{"formula": "Nb10SnPb", "sg": "C2/m, monoclinic", "case": "[100] axis strained uniaxially by -2.25%", "xc": "PBEsol", "remark": "without LO-TO splitting", "highest Γ-point phonon frequency [cm⁻¹]": 256}
{"formula": "CsRb3Tl2In2Te4", "sg": "Pm", "xc": "PET-OMat-S (machine-learned potential)", "lowest optical-branch frequency at the BZ center (negative for an imaginary mode) [cm⁻¹]": 18.45}
{"formula": "KYSeTe", "sg": "R3m, rhombohedral", "xc": "HSE06", "theoretical lowest direct band-gap energy E_dir [eV]": 3.099}
{"formula": "SbNO", "sg": "Cc", "case": "+1% biaxial strain in the (001) plane, other dimensions held", "xc": "HSE06", "theoretical lowest direct band-gap energy E_dir [eV]": 3.078, "strain energy [meV atom⁻¹]": 0.760, "average in-plane stress (σxx + σyy)/2 (tensile > 0) [GPa]": 0.582}
{"formula": "Cd2SnSiAs4", "sg": "I-4, tetragonal", "xc": "r2SCAN", "formation enthalpy [eV/atom]": -0.2}
{"formula": "Cs2Pd2PtSe4", "sg": "Fmmm, orthorhombic", "xc": "r2SCAN", "lattice parameter a [Å]": 6.520, "lattice parameter b [Å]": 11.37, "c-axis lattice parameter [Å]": 14.41, "theoretical density [g/cm3]": 6.156, "average nearest-neighbor distance [Å]": 2.768, "distance from cesium to the closest atom in its first coordination shell [Å]": 3.805}
{"formula": "Ge4RuP4", "sg": "P1, triclinic", "case": "-3% biaxial strain parallel to (001)", "xc": "DD-r2SCANH", "theoretical bandgap energy [eV]": 1.7}
{"formula": "Mo3AlNi2", "sg": "P3m1, trigonal", "xc": "HISS", "average volume per atom [Å3/atom]": 14}
{"formula": "Sn2HfSiO6", "sg": "R3", "case": "-1% biaxial strain in the (0001) plane", "xc": "r2SCAN+rVV10", "lowest optical-branch frequency at the BZ center (negative for an imaginary mode) [cm⁻¹]": 119.1}
{"formula": "LiSb3O4Br2", "sg": "Amm2, orthorhombic", "case": "lattice fixed to that of LiSb3O4Cl2", "xc": "r2SCAN", "theoretical lowest direct band-gap energy E_dir [eV]": 3.005}
{"formula": "Nb5Mo3", "sg": "P4/mmm, tetragonal", "case": "P = 4.5 GPa", "xc": "PET-OMat-S (machine-learned potential)", "remark": "without LO-TO splitting", "highest Γ-point phonon frequency [cm⁻¹]": 256}
{"formula": "RbGeH2", "sg": "C2", "xc": "N12-SX", "me* [m_e]": 0.42}
{"formula": "PdNiSn4", "sg": "R-3m, rhombohedral", "xc": "LDA", "remark": "doubtful: it includes the strain energy of another functional's geometry", "formation enthalpy [eV/atom]": -0.3}
{"formula": "Ru6ZnGaSn4", "sg": "P6/mmm, hexagonal", "xc": "PBEsol", "theoretical bandgap energy [eV]": 0.0}
{"formula": "YTa2Si2C", "sg": "P4/mmm", "case": "on the lattice of YMo2Si2C", "xc": "HSE06", "DOS within ~0.2 eV of EF [states/eV per atom]": 0.329}
{"formula": "CdBi2HfO6", "sg": "R3, rhombohedral", "xc": "r2SCAN", "me* [m_e]": 0.81}
{"formula": "NiAs-type TiSe", "case": "-1% biaxial strain parallel to (11-20)", "xc": "PBEsol", "DOS within ~0.2 eV of EF [states/eV per atom]": 0.566, "mean Fermi speed [10⁵ m/s]": 2.484, "strain energy [meV atom⁻¹]": 2.401, "average in-plane stress (σxx + σyy)/2 (tensile > 0) [GPa]": -2.393}
{"formula": "AlB2N3", "sg": "Cm, monoclinic", "xc": "DD-r2SCANH", "theoretical bandgap energy [eV]": 4.8}
{"formula": "In4AlPSb4", "sg": "R3m, rhombohedral", "xc": "PBEsol", "average volume per atom [Å3/atom]": 32}
{"formula": "AgInSn", "sg": "Ima2", "xc": "r2SCAN", "average volume per atom [Å3/atom]": 23}
{"formula": "Ti3Ir2NiAl3", "sg": "P-62m, hexagonal", "case": "+4.5% biaxial strain parallel to (0001)", "xc": "r2SCAN", "remark": "without LO-TO splitting", "highest Γ-point phonon frequency [cm⁻¹]": 329}
{"formula": "alpha-SnS", "sg": "Pnma", "case": "at 3 GPa", "xc": "PBEsol", "bulk modulus K [GPa]": 57, "observed": "SnS (Pnma): bulk modulus 36.6 GPa (synchrotron powder XRD under pressure)"}
{"formula": "TaNbCu3Ru3", "sg": "P4mm, tetragonal", "xc": "r2SCAN", "average volume per atom [Å3/atom]": 14}
{"formula": "Ti2Ni", "sg": "I4/mmm", "xc": "HISS", "lowest optical-branch frequency at the BZ center (negative for an imaginary mode) [cm⁻¹]": 170.2}
{"formula": "Ba2IrAuN", "sg": "P4/mmm", "xc": "PBEsol", "average volume per atom [Å3/atom]": 24}
{"formula": "CrAlGa3", "sg": "R-3m, rhombohedral", "xc": "r2SCAN", "average volume per atom [Å3/atom]": 18}
{"formula": "GdFClI", "sg": "R3m, rhombohedral", "xc": "SevenNet-l3i5+D3(BJ) (machine-learned potential)", "formation enthalpy [eV/atom]": -2.8}
{"formula": "ZnGeN2", "sg": "R3m, rhombohedral", "xc": "r2SCAN+D3(BJ)", "average volume per atom [Å3/atom]": 11, "observed": "ZnGeN2 (Pna21): volume 11.40 Å³/atom (diffraction)"}
{"formula": "RuPt5", "sg": "Cmmm, orthorhombic", "xc": "HSE06", "elastic Debye temperature θD [K]": 280.5}
{"formula": "NaAg2Cl3", "sg": "I4/mmm, tetragonal", "xc": "HSE06", "theoretical lowest direct band-gap energy E_dir [eV]": 4.378, "harmonic mean of the directional hole effective masses [m_e]": 0.730, "Voigt–Reuss–Hill shear modulus [GPa]": 10.79, "E_VRH [GPa]": 29.41, "C11 [GPa]": 48.76, "C12 [GPa]": 29.67}
{"formula": "GaInAsSb", "sg": "Pmm2, orthorhombic", "xc": "PET-OMAD-S (machine-learned potential)", "remark": "metallic, and in good metals electrons carry most of the heat; the lattice part leaves out scattering by electrons, so may be too high", "orientation-averaged phonon thermal conductivity at room temperature [W m-1 K-1]": 11.60, "mean phonon thermal conductivity κph at room temperature, excluding phonon-isotope scattering [W m-1 K-1]": 11.67}
{"formula": "InGa5P3Sb3", "sg": "P3m1, trigonal", "case": "-3% biaxial strain parallel to (11-20)", "xc": "PET-MAD-S 1.6 (machine-learned potential)", "lowest optical-branch frequency at the BZ center (negative for an imaginary mode) [cm⁻¹]": 25.06}